Calculated properties

Nb<sub>2</sub>Co<sub>3</sub>Al (P6<sub>3</sub>/mmc) was studied in HSE, where its electronic density of states near the Fermi level (within about 0.4 eV) equals 0.760 states/eV per atom.

Within GGA-PBEsol, an Ag substitutional on Hg in Ca<sub>2</sub>HgSn (Fm-3m) (1 of 8 replaced) is found to have an energy of substitution of 0.45 eV.

A neutral O-site vacancy (site 1 of 8) in Mg<sub>3</sub>Ga<sub>2</sub>GeO<sub>8</sub> (Cm) (28-atom supercell, referenced to the pure elements) was studied in r²SCAN, where its defect formation energy equals 4.77 eV.

LaIr<sub>2</sub>Ga<sub>2</sub> (I4/mmm) was studied in HSE, where its electronic density of states near the Fermi level (within about 0.4 eV) equals 0.367 states/eV per atom.

Within WC, Cu<sub>8</sub>SnGe (P422) is found to have a calculated band gap of 0.00 eV.

Within optB86b-vdW, Pd5Al3 (Pbam) is found to have an electronic density of states near the Fermi level (within about 0.4 eV) of 0.335 states/eV per atom.

Within r²SCAN, a (010) slab of TaW<sub>2</sub>Mo (Immm) (film 4.5 angstroms in thickness) is found to have a nearest-neighbor distance averaged over all atoms of 2.621 Å, a vertical distance between the film's topmost and bottommost nuclei of 2.327 Å and a minimum nearest-neighbour distance of 2.559 Å.

A (110) slab of V<sub>2</sub>Pd<sub>3</sub> (I4/mmm) (film 7.6 angstroms in thickness) was studied in LDA, where its electronic density of states near the Fermi level (within about 0.2 eV) equals 1.189 states/eV per atom, its spin polarisation near the Fermi level equals 22.68 % and its largest local magnetic moment (spin contribution) equals 1.911 μ_B.

A slab cut parallel to the (10-10) plane of HfAgZn (≈13-Å-thick layer with the outermost Ag substituted by Cu, indices in the ordered crystal's lattice basis) was studied in GGA-PBEsol, where its nearest-neighbor distance averaged over all atoms equals 2.714 Å, its distance between the outermost atomic planes equals 11.36 Å and its nearest-neighbor distance between a substituted site and the rest of the film equals 2.667 Å.

Within PET-OMAD-S (machine-learned potential), a neutral Ca-on-Mg antisite in CaMg2Cu4 (I4/mmm) (28-atom cell, from the pure elements) is found to have a defect formation energy of 0.67 eV.

Sr<sub>2</sub>Ni<sub>5</sub>PdSn (Cm) was studied in r²SCAN, where its polycrystalline shear wave velocity equals 1.904 km/s and its Debye temperature Θ<sub>D</sub> from the average sound velocity equals 245.9 K.

Within revTPSS, BaBePH (P3m1) is found to have a calculated band gap of 1.55 eV.

A slab cut parallel to the (10-10) plane of Ca<sub>2</sub>Pd<sub>4</sub>InSn (ca. 8 Å thick, outermost calcium exchanged for europium) was studied in r²SCAN, where its work function equals 3.26 eV.

Within MACE-MPA-0 (machine-learned potential), the (101) surface of La2Ta2O5Se2 (I4/mmm) (4.0 Å film) is found to have an E<sub>surf</sub> of 0.64 J/m2.

Within SevenNet-l3i5 (machine-learned potential), Eu<sub>2</sub>CoRu<sub>3</sub>Si<sub>4</sub> (C222) is found to have a Hill-averaged shear modulus G<sub>H</sub> of 56.43 GPa, a Young's modulus (Voigt–Reuss–Hill average) of 145.6 GPa, a maximum zone-centre phonon frequency ω<sub>max</sub> of the modelled cell of 405.9 cm-1, an E<sub>mix</sub> (ref. EuRu<sub>2</sub>Si<sub>2</sub> and EuCo<sub>2</sub>Si<sub>2</sub>, both I4/mmm) of 14.99 meV per atom, a ν<sub>VRH</sub> of 0.290 and a longitudinal sound velocity v<sub>l</sub> (polycrystalline) of 5.032 km/s.

Within HSE, a neutral Si-site vacancy in HfTiSi (Pnma) (24 atoms per supercell) is found to have an electronic density of states near the Fermi level (within about 0.4 eV) of 0.611 states/eV per atom.

A Cu substitutional on Ni in L12 MnNi<sub>3</sub> (Pm-3m) (1 of 24 replaced) was studied in GGA-PBEsol, where its electronic density of states near the Fermi level (within about 0.4 eV) equals 1.126 states/eV per atom, its spin polarisation near the Fermi level equals 17.67 %, its net spin magnetic moment per cell equals 36.34 μ_B and its largest local magnetic moment (spin contribution) equals 3.093 μ_B.

A (110) slab of Hf<sub>5</sub>Co<sub>4</sub>Zn (P4/mmm) (film 4.4 angstroms in thickness) was studied in HSE, where its electronic density of states near the Fermi level (within about 0.2 eV) equals 0.358 states/eV per atom, its spin polarisation near the Fermi level equals 24.61 % and its largest local magnetic moment (spin contribution) equals 1.430 μ_B.

Within PET-OMat-S (machine-learned potential), Co<sub>5</sub>GaAl<sub>4</sub> (P4/mmm) is found to have a compression modulus of 175 GPa.

A neutral W-site vacancy in Ti<sub>4</sub>WAl<sub>2</sub>C<sub>3</sub> (R3m) (40 atoms per supercell) was studied in r²SCAN, where its electronic density of states near the Fermi level (within about 0.4 eV) equals 0.336 states/eV per atom.

Within GW (G₀W₀@r²SCAN), a Sb substitutional on Bi in BiTaO<sub>4</sub> (Pnc2) (1 of 4 replaced) is found to have a calculated largest spacing between adjacent energy levels near the Fermi level of 4.200 eV and a calculated HOMO-LUMO gap of 4.200 eV. Experimentally, undoped BiTaO4 (P-1) has a band gap of 3.06 eV (powder, UV-vis diffuse reflectance).

A Ga substitutional on Sn (site 1 of 5) in Sn<sub>5</sub>Ge<sub>2</sub>Si<sub>5</sub> (P1) (1 of 10 replaced) was studied in revTPSS (remark: doubtful: it includes the strain energy of another functional's geometry), where its energy of substitution equals -0.17 eV.

Within r²SCAN, the (10-11) surface of Na2ThAs2 (P-3m1) (6.9 Å film) is found to have an E<sub>surf</sub> of 1.19 J/m2.

Ni substituting for Pt (site 2 of 2) in FeRh5Pt4 (P4/mmm) (25% Ni) was studied in GAM (remark: not the ground state), where its electronic density of states near the Fermi level (within about 0.4 eV) equals 1.445 states/eV per atom, its spin polarisation near the Fermi level equals -18.76 %, its net spin magnetic moment per cell equals 8.392 μ_B and its largest local magnetic moment (spin contribution) equals 3.222 μ_B.

A (110) slab of CoNiCu (P4mm) (film 6.9 angstroms in thickness) was studied in r²SCAN, where its E<sub>surf</sub> equals 2.20 J/m2.

Within r²SCAN, a Zr substitutional on Nb in NbRu<sub>2</sub>Ni (P4/mmm) (1 of 8 replaced) is found to have a cell length a of 3.840 Å, a unit cell dimension c of 3.740 Å, a mean dopant–neighbour distance over the 12 closest atoms of 2.732 Å and an atomic volume change ΔΩ/Ω<sub>0</sub> of 0.695 %.

Neutral antisite In on the Sc sublattice (site 3 of 5) in Sc<sub>5</sub>In<sub>2</sub>GaN<sub>8</sub> (Cm) (32-atom supercell, referenced to the pure elements) was studied in r²SCAN+D3(BJ) (remark: doubtful: it includes the strain energy of another functional's geometry), where its defect formation energy equals 4.67 eV.

Within optPBE-vdW, the (010) surface of In3PSb2 (Cm) (6.7 Å film) (remark: doubtful: it includes the strain energy of another functional's geometry) is found to have an E<sub>surf</sub> of 0.52 J/m2.

Within GGA-PBEsol, a neutral Cs-site vacancy in CsCu<sub>3</sub>S<sub>2</sub> (P-3m1) (36 atoms per supercell) is found to have a calculated largest spacing between adjacent energy levels near the Fermi level of 1.639 eV and a calculated HOMO-LUMO gap of 0.000 eV.

Within LDA, BaMn<sub>2</sub>PAs (I4mm) is found to have a spin polarisation near the Fermi level of -22.85 % and a largest local magnetic moment (spin contribution) of 1.743 μ_B.

Within r²SCAN, a neutral Rh vacancy (next to 12 Rh) in RuRh7 (Fm-3m) (32-atom cell) is found to have a mean radial displacement of the defect's first coordination shell (positive outward) of -0.019 Å and a maximum host-atom displacement of 0.019 Å.

Within r²SCAN, a neutral K-site vacancy in K<sub>2</sub>FeCuC<sub>6</sub>N<sub>6</sub> (P-1) (32 atoms per supercell) is found to have a net spin magnetic moment per cell of 3.001 μ_B and a largest local magnetic moment (spin contribution) of 0.690 μ_B.